## Hg₂W₈V₄Ti (space group C2/m)
PBEsol results
V/N: 15.8 Å³ per atom

## Zn₂Li₃SbO₆ (space group C2/m)
r2SCAN results
V/N: 9.6 Å³ per atom

## Au₃CuTi₄ (space group P4/nmm)
r2SCAN results
V/N: 16.2 Å³ per atom

## lanthanum oxide nitrate (space group R32)
r2SCAN results
V/N: 12.9 Å³ per atom

## Cs2Cd2O3 (space group P21/m)
r2SCANh results
V/N: 21.9 Å³ per atom

## divanadium pentoxide (space group Pnnm)
HSE06 results
V/N: 15.7 Å³ per atom
experiment: V2O5 (Pmmn): volume 12.91 Å³/atom (diffraction)

## Ga₇Se₁₀ (space group R32)
r2SCAN results
V/N: 25.9 Å³ per atom

## TlLuO2 (space group R-3m)
r2SCAN+rVV10 results
V/N: 15.9 Å³ per atom

## Au₂NiF₁₂ (space group R3̄)
r2SCAN+rVV10 results
V/N: 12.4 Å³ per atom

## Al₈PaLaC₈ (space group P1̄)
r2SCAN results
V/N: 12.4 Å³ per atom

## ZnGeO3 (space group Pbam)
r2SCAN+rVV10 results
V/N: 10.9 Å³ per atom

## AlBH₄ (space group F4̄3m)
r2SCAN+rVV10 results
V/N: 11.1 Å³ per atom

## magnesium scandium selenide (space group R3m)
r2SCAN+rVV10 results
V/N: 24.8 Å³ per atom

## CaCu3Ga (space group I4mm)
PBEsol results
V/N: 16.6 Å³ per atom

## GaInTi₆ (space group Fm3̄m)
r2SCAN results
V/N: 17.2 Å³ per atom

## Ni₉ZnO₁₀ (space group P1̄)
r2SCAN+U results
V/N: 9.2 Å³ per atom

## Sc2ON (space group R-3m)
r2SCAN results
V/N: 11.2 Å³ per atom

## AlNi₁₄Ti (space group P4/mmm)
r2SCAN results
V/N: 10.9 Å³ per atom

## AuC₁₂F₂₃ (space group P1)
rev-vdW-DF2 results
V/N: 13.9 Å³ per atom

## Mg₁₀Li₄Na₂O₁₃ (space group R3̄m)
r2SCAN+rVV10 results
V/N: 9.9 Å³ per atom

## beryllium tungstate (space group P3₁21)
r2SCAN results
V/N: 14.6 Å³ per atom

## lutetium sesquisulfide (space group Pbcn)
r2SCAN+rVV10 results
V/N: 22.6 Å³ per atom

## CdBeCa₃As₂S₂ (space group R3̄m)
r2SCAN+rVV10 results
V/N: 21.8 Å³ per atom

## ZrAuGa (space group P-6m2)
r2SCAN results
V/N: 18.5 Å³ per atom

## TaZrC₂ (space group I4₁/amd)
r2SCAN results
V/N: 12.0 Å³ per atom

## OsPr₆Cs₄I₁₃ (space group C2/m)
r2SCAN+rVV10 results
V/N: 44.5 Å³ per atom

## IrYSi (space group Pnma)
r2SCAN results
V/N: 17.9 Å³ per atom

## Os₄FeMn₃ (space group P4/mmm)
r2SCAN results
V/N: 13.2 Å³ per atom

## W₃IrYSe₁₂ (space group R3)
HSE06+D3 results
V/N: 28.7 Å³ per atom

## Ga₂TaTi₂C₂ (space group P3̄m1)
r2SCAN results
V/N: 13.8 Å³ per atom

## Re₂VNi₂SbO₁₄ (space group P3)
r2SCAN+U+rVV10 results
V/N: 12.7 Å³ per atom

## ZrIrAs (space group P63mc)
r2SCAN results
V/N: 18.9 Å³ per atom